compound & symmetry & system & functional & remark & result & observed \\
\hline
PbMn$_6$Ge & P4/mmm & - & revPBE & not the ground state & electronic density of states near the Fermi level (within about 0.2 eV) 0.945 states/eV per atom; degree of spin polarisation around E$_F$ -29.31 %; largest on-site spin moment 2.368 μ_B & - \\
cadmium chloride (CdCl$_2$) & - & two-dimensional crystal & DFT (PBEsol) & - & electron affinity (EA) 3.90 eV & - \\
zinc silicon nitride (ZnSiN$_2$) & R3m & - & DFT (PBEsol) & - & bulk elastic modulus 186 GPa & - \\
TaAlBa$_2$Se$_6$ & P4/mmm & pressure: 2 GPa & DFT (PBE) & - & calculated band gap E$_g$ 0.00 eV & - \\
ordered Sn$_{0.75}$Si$_{0.25}$O$_2$ & Cmmm & +1% (100) biaxial strain & PBE+D3(BJ) & - & V/N 11.5 Å³ per atom & - \\
PtRu$_2$Co$_3$Si$_3$ & Amm2 & - & WC & - & calculated band gap E$_g$ 0.00 eV & - \\
orthorhombic lead(II) oxide & - & strained +4.5% in shear between [001] and [100] & PBE+D3(BJ) & - & average electron effective mass 0.31 m₀ & - \\
WSe3 & P4/ncc & -1% biaxial strain in the (001) plane & r2SCAN+D3(BJ) & - & calculated minimum direct energy gap 0.568 eV & - \\
MnP-type PdGe & Pnma & -2.25% uniaxial strain along [001] & DFT (PBE) & doubtful: the k-mesh, or the interpolation on it, may be too coarse & electronic density of states near the Fermi level (within about 0.2 eV) 0.245 states/eV per atom & - \\
Zr$_2$Si$_3$C$_3$Sn$_2$ & P3m1 & - & rev-vdW-DF2 & - & E$_{form}$ 0.25 eV per atom & - \\
ordered Sn$_{0.125}$Si$_{0.875}$ & Amm2 & - & DFT-LDA & doubtful: the gap is so narrow that the bands may be crossed or inverted & calculated minimum direct energy gap 0.262 eV & - \\
NbRuCa$_2$O$_6$ & P4/mmm & - & MACE-MPA-0 (machine-learned potential) & - & V/N 12.8 Å³ per atom & - \\
AlCsSiO$_4$ & P6$_3$ & - & DFT (PBE) & - & V/N 16.7 Å³ per atom & AlCsSiO4 (Pna21): volume = 16.22 Å³/atom (diffraction) \\
AlPtW$_6$ & Pm$\bar{3}$ & +0.5% (001) biaxial strain & EAM (force field) & - & V/N 16.8 Å³ per atom & - \\
cubic Ba2BiTaO6 & Fm-3m & - & PET-MAD-S 1.6 (machine-learned potential) & - & bulk elastic modulus 131 GPa & - \\
Al$_7$Ni$_4$Co & P2/m & pressure: 4 GPa & DFT (PBE) & - & V/N 14.3 Å³ per atom & - \\